In experiments on RbNbO3 (P-1), the volume is 17.27 Å³/atom (diffraction). Calculations on RbNbO<sub>3</sub> (rubidium niobate) (P4mm, #99) with HSEsol yield a volume of 15.8 Å³/atom.